Q: What does SevenNet-l3i5 (machine-learned potential) give for L12 Fe₃Ge?
A: The formation energy is -0.17 eV/atom.

Task: estimate the DFT-PBEsol result for RuTa (No. 166).
Answer: formation energy 0.02 eV/atom

As measured, LiO3Ta (R3c) has a formation enthalpy of -1416 kJ/mol, or -2.935 eV/atom (rhombohedral, powder, 298 K, oxide melt solution calorimetry with thermochemical cycle).
Q: What does RPBE give for ferroelectric LiO₃Ta (remark: doubtful: it includes the strain energy of another functional's geometry)?
A: The formation energy is -2.53 eV/atom.

Task: estimate the revPBE result for NaLiTaNbO6 (R3).
Answer: formation energy -2.42 eV/atom